1. Ti2ZrPb3O9 (space group Pmm2, no. 25): DFT (PBEsol) atomic volume 13 Å^3/atom
2. ordered CdS0.5Se0.5 (space group P3m1, no. 156): PBE+D4 atomic volume 27 Å^3/atom
3. YbGeP2 (space group P3m1, no. 156): DFT (PBEsol) (remark: doubtful: the cell's symmetry or starting geometry may have kept it from a lower structure) atomic volume 24 Å^3/atom
4. AlCoTi4N2 (space group P-6m2, no. 187), -3% [0001] uniaxial strain: PET-OMAD-S (machine-learned potential) atomic volume 12 Å^3/atom
5. germanium (space group P63/mmc, no. 194): DFT (PBEsol) atomic volume 18 Å^3/atom; vs experimental value: Ge (Fd-3m): volume = 22.63 Å³/atom (diffraction)
6. L12 Ag3Au (space group Pm-3m, no. 221): DFT (PBEsol) atomic volume 17 Å^3/atom
7. high-temperature Ir2LaSi2, +2% [001] uniaxial strain: DFT (PBE) atomic volume 18 Å^3/atom; vs experimental value: unstrained Ir2LaSi2 (I4/mmm): volume = 17.18 Å³/atom (diffraction)
8. VSiC2 (space group P3m1, no. 156), -1.6% isotropic strain within the (0001) plane: DFT (PBEsol) atomic volume 11 Å^3/atom
9. molybdenum mononitride (space group P63/mmc, no. 194), +3% isotropic strain within the (0001) plane: DFT (PBE) atomic volume 11 Å^3/atom; vs experimental value: unstrained MoN (P63mc): volume = 10.01 Å³/atom (diffraction)
10. Ga4SeS3 (space group Pm): PET-MAD-S 1.6 (machine-learned potential) (remark: doubtful: it relaxed to a cell whose proportions differ from the given one's by over 8%) atomic volume 24 Å^3/atom
11. MoTiSSe3 (space group P3m1, no. 156): rev-vdW-DF2 atomic volume 20 Å^3/atom
12. ordered Hf0.5Zr0.5O2 (space group P-4m2, no. 115), -1% isotropic strain within the (001) plane: DFT (PBEsol) atomic volume 11 Å^3/atom